Crystal	Symmetry	System	Method	Result	expt.
zinc oxide	F4̄3m, #216	+0.75% (001) biaxial strain	PBEsol	Hill-averaged shear modulus G_H 39.17 GPa; Hill-averaged Young's modulus 107.8 GPa; energy difference ΔE with respect to the unstrained lattice 0.262 meV per atom; Poisson's ratio (Hill) 0.376; isotropic aggregate V_P 5.871 km s⁻¹	unstrained ZnO (P63mc): Young's modulus 129 GPa (approximate, value used for microwire), Poisson's ratio 0.35, longitudinal speed of sound 6.4 km/s (300 K); unstrained ZnO (wurtzite, P63mc): shear modulus 45 GPa
Sr3NBi	Pm-3m	-	PET-OMAD-S (machine-learned potential)	Hill-averaged shear modulus G_H 42.71 GPa; Hill-averaged Young's modulus 99.27 GPa; stiffness matrix element C11 108.0 GPa; stiffness matrix element C12 19.50 GPa; stiffness matrix element C44 41.72 GPa; Poisson's ratio (Hill) 0.162	-
inverse perovskite potassium auride oxide	-	-1.5% (001) biaxial strain	PBEsol	Hill-averaged shear modulus G_H 13.34 GPa; Hill-averaged Young's modulus 33.70 GPa; energy difference ΔE with respect to the unstrained lattice 2.234 meV per atom; ⟨σ_∥⟩ (tension positive) -0.848 GPa; Poisson's ratio (Hill) 0.263	-
BPSe₄	I4̄, #82	-	MACE-MPA-0 (machine-learned potential)	Hill-averaged shear modulus G_H 13.21 GPa; Hill-averaged Young's modulus 34.12 GPa; stiffness matrix element C11 42.71 GPa; stiffness matrix element C12 11.99 GPa; stiffness matrix element C13 23.73 GPa; stiffness matrix element C33 44.52 GPa	-
aluminum thiophosphate	I4̄, #82	-	PET-OMat-S (machine-learned potential)	Hill-averaged shear modulus G_H 13.36 GPa; Hill-averaged Young's modulus 32.98 GPa; stiffness matrix element C11 38.97 GPa; stiffness matrix element C12 0.64 GPa; stiffness matrix element C13 19.94 GPa; stiffness matrix element C33 34.54 GPa	-
Hf3ZrC4	Pm-3m	-	PET-OMAD-S (machine-learned potential)	Hill-averaged shear modulus G_H 152.9 GPa; Hill-averaged Young's modulus 373.3 GPa; highest Γ-point phonon frequency of the simulation cell 554.0 cm⁻¹; E_mix (ref. ZrC and HfC, both Fm3̄m) 3.421 meV per atom; Poisson's ratio (Hill) 0.221; isotropic aggregate V_P 6.139 km s⁻¹	-
hexagonal niobium diboride	-	-	PBEsol	Hill-averaged shear modulus G_H 224.9 GPa; Hill-averaged Young's modulus 540.6 GPa; stiffness matrix element C11 629.7 GPa; stiffness matrix element C12 113.2 GPa; stiffness matrix element C13 193.3 GPa; stiffness matrix element C33 468.4 GPa	Young's modulus 650 GPa (hexagonal)
aluminum antimonide	-	-	PBEsol	Hill-averaged shear modulus G_H 29.18 GPa; Hill-averaged Young's modulus 74.14 GPa; stiffness matrix element C11 80.79 GPa; stiffness matrix element C12 40.39 GPa; stiffness matrix element C44 37.33 GPa	shear modulus 32.5 GPa (isotropic average), Young's modulus 83 GPa (polycrystal, 298 K), C11 89.39 GPa (sphalerite, 300 K, ultrasonic wave propagation), C12 44.2 GPa (300 K), C44 41.55 GPa (sphalerite, 300 K, ultrasonic wave propagation)
ZrWAl₆	P4/mmm, #123	-	SevenNet-l3i5 (machine-learned potential)	Hill-averaged shear modulus G_H 43.63 GPa; Hill-averaged Young's modulus 117.6 GPa; stiffness matrix element C11 166.4 GPa; stiffness matrix element C12 142.6 GPa; stiffness matrix element C13 81.92 GPa; stiffness matrix element C33 210.7 GPa	-
MoRuNiAl	P4mm, #99	-	MACE-MPA-0 (machine-learned potential)	Hill-averaged shear modulus G_H 89.47 GPa; Hill-averaged Young's modulus 232.7 GPa; stiffness matrix element C11 323.6 GPa; stiffness matrix element C12 103.7 GPa; stiffness matrix element C13 159.7 GPa; stiffness matrix element C33 255.0 GPa	-
Rb₂PdC₂	P3̄m1, #164	-	PBEsol	Hill-averaged shear modulus G_H 14.94 GPa; Hill-averaged Young's modulus 39.25 GPa; stiffness matrix element C11 36.14 GPa; stiffness matrix element C12 17.52 GPa; stiffness matrix element C13 10.00 GPa; stiffness matrix element C33 253.0 GPa	-
SiO2	I41/amd	-	PBEsol	Hill-averaged shear modulus G_H 158.2 GPa; Hill-averaged Young's modulus 388.5 GPa; total energy with respect to the rutile-type structure 65.90 meV per atom; Poisson's ratio (Hill) 0.227; isotropic aggregate V_P 10.76 km s⁻¹	SiO2 (amorphous): Poisson's ratio 0.17, longitudinal speed of sound 5950 m/s (approximate, in silica optical fiber); SiO2 (amorphous, fused quartz): Young's modulus 73 GPa; SiO2 (amorphous, glass): shear modulus 31 GPa
CaMg₂SbAs	P3̄m1, #164	2/2 superlattice	PET-OMAD-S (machine-learned potential)	Hill-averaged shear modulus G_H 30.44 GPa; Hill-averaged Young's modulus 74.34 GPa; stiffness matrix element C11 87.08 GPa; stiffness matrix element C12 31.49 GPa; stiffness matrix element C13 23.62 GPa; stiffness matrix element C33 71.37 GPa	-
In₂AlPSb₂	I4̄m2, #119	-	PBEsol	Hill-averaged shear modulus G_H 26.39 GPa; Hill-averaged Young's modulus 67.88 GPa; stiffness matrix element C11 94.01 GPa; stiffness matrix element C12 23.89 GPa; stiffness matrix element C13 40.70 GPa	-
rock-salt SrTe	Fm-3m	-	PBEsol	Hill-averaged shear modulus G_H 21.93 GPa; Hill-averaged Young's modulus 54.62 GPa; stiffness matrix element C11 86.63 GPa; stiffness matrix element C12 10.35 GPa; stiffness matrix element C44 14.87 GPa	-
GaBSb2	P-4m2	-	PET-OMAD-S (machine-learned potential)	Hill-averaged shear modulus G_H 38.17 GPa; Hill-averaged Young's modulus 96.72 GPa; stiffness matrix element C11 125.2 GPa; stiffness matrix element C12 28.56 GPa; stiffness matrix element C13 50.79 GPa; stiffness matrix element C33 113.1 GPa	-
CdHg3S4	Cm	-	PET-OMAD-S (machine-learned potential)	Hill-averaged shear modulus G_H 13.98 GPa; Hill-averaged Young's modulus 38.87 GPa; highest Γ-point phonon frequency of the simulation cell 287.8 cm⁻¹; E_mix (ref. CdS and HgS, both P63mc) 2.050 meV per atom; Poisson's ratio (Hill) 0.390; isotropic aggregate V_P 3.342 km s⁻¹	-
ordered ZnS₀.₅Se₀.₅	P3m1, #156	-	PBEsol	Hill-averaged shear modulus G_H 30.61 GPa; Hill-averaged Young's modulus 80.39 GPa; stiffness matrix element C11 114.8 GPa; stiffness matrix element C12 54.56 GPa; stiffness matrix element C13 42.47 GPa	-
CaMgS2	P4/mmm	-	PET-OMAD-S (machine-learned potential)	Hill-averaged shear modulus G_H 44.18 GPa; Hill-averaged Young's modulus 108.6 GPa; highest Γ-point phonon frequency of the simulation cell 317.2 cm⁻¹; E_mix (ref. CaS and MgS, both Fm3̄m) 66.28 meV per atom; Poisson's ratio (Hill) 0.229; isotropic aggregate V_P 6.875 km s⁻¹	-
zinc-blende silicon carbide	-	-	PET-OMAD-S (machine-learned potential)	Hill-averaged shear modulus G_H 172.9 GPa; Hill-averaged Young's modulus 408.1 GPa; stiffness matrix element C11 369.9 GPa; stiffness matrix element C12 134.2 GPa; stiffness matrix element C44 223.6 GPa; Poisson's ratio (Hill) 0.180	shear modulus 168.3 GPa (β, cubic), Young's modulus 450 GPa (polycrystal, CVD, average of commercial grades), C11 390 GPa (cubic), C12 142 GPa (cubic), C44 256 GPa (cubic), Poisson's ratio 0.16 (beta, ceramic, sintered, about 93% dense)
rock-salt LaS	Fm-3m	-	PET-OMAD-S (machine-learned potential)	Hill-averaged shear modulus G_H 29.36 GPa; Hill-averaged Young's modulus 80.35 GPa; stiffness matrix element C11 200.1 GPa; stiffness matrix element C12 52.34 GPa; stiffness matrix element C44 14.03 GPa; Poisson's ratio (Hill) 0.368	-
LaIrSi₃	I4mm, #107	-	PET-OMAD-S (machine-learned potential)	Hill-averaged shear modulus G_H 54.01 GPa; Hill-averaged Young's modulus 141.3 GPa; stiffness matrix element C11 171.3 GPa; stiffness matrix element C12 96.71 GPa; stiffness matrix element C13 89.33 GPa; stiffness matrix element C33 216.9 GPa	-
antifluorite magnesium silicide	-	-	PBEsol	Hill-averaged shear modulus G_H 46.23 GPa; Hill-averaged Young's modulus 108.8 GPa; stiffness matrix element C11 118.8 GPa; stiffness matrix element C12 24.73 GPa; stiffness matrix element C44 45.71 GPa; Poisson's ratio (Hill) 0.177	shear modulus 47.6 GPa (Voigt average from measured stiffnesses), Young's modulus 117 GPa, C11 121 GPa (single crystal, 298 K, adiabatic), C12 22 GPa, C44 46.4 GPa (sound velocities), Poisson's ratio 0.18
rock-salt RbF	Fm-3m	-	PBE	Hill-averaged shear modulus G_H 13.25 GPa; Hill-averaged Young's modulus 33.77 GPa; stiffness matrix element C11 49.83 GPa; stiffness matrix element C12 12.52 GPa; stiffness matrix element C44 10.50 GPa; highest Γ-point phonon frequency of the simulation cell 162.5 cm⁻¹	shear modulus 13 GPa (rocksalt), Young's modulus 33.35 GPa (NaCl structure, polycrystal, 298 K, Voigt-Reuss-Hill average of single-crystal constants, from single-crystal elastic constants), C11 57 GPa (rock salt, single crystal), C12 12.5 GPa (rock salt, single crystal), C44 9.25 GPa (rocksalt)